Simulation summary

hybrid DFT (HSE06) predicts that ZrTiO4 (space group I-4m2) has a computed lowest direct bandgap of 4.095 eV. In experiments on ZrTiO4 (alloy, Pbcn), the band gap is 3.65 eV (diffuse reflectance at room temperature).
PET-MAD-S 1.6 (machine-learned potential) predicts that In3NAsSb (space group Cm) has a polycrystalline transverse sound velocity of 2.058 km/s and a Debye temperature from elastic constants of 234.0 K.
hybrid DFT (HSE06) gives LiSbO$_3$ (space group R$\bar{3}$) a computed lowest direct bandgap of 5.043 eV.
PBE+D3(BJ) predicts that a slab model of the (110) surface of AgCl (about 10 Å thick) has a conduction band minimum below the vacuum level of 4.52 eV.
HSE06@PBE gives the (11$\bar{2}$0) surface of Sn$_2$PbSeTe$_2$ (space group P3m1) (6.6 Å film) a VBM depth below vacuum of 4.56 eV.
DFT (PBEsol) predicts that the (11-20) surface of Ti2InC (space group P63/mmc) (6.2 Å film) has a computed band gap E$_g$ of 0.00 eV. Experimentally, bulk Ti2InC (P63/mmc) has a band gap of 0 eV (a metal, no gap).
DFT (PBEsol) gives the (11-20) surface of Sn5SSe4 (space group R-3m) (8.4 Å film) a mean nearest-neighbor separation of 2.726 angstrom, a z$_{max}$ − z$_{min}$ of the slab's atomic positions of 6.359 angstrom and a min. internuclear distance of 2.635 angstrom.
PBEsol+D3(BJ) predicts that the (10$\bar{1}$0) surface of wurtzite ZnS (13.3 Å film) has a conduction band minimum below the vacuum level of 3.93 eV. Experimentally, ZnS (cubic, F-43m) has an electron affinity of 3.9 eV (298 K).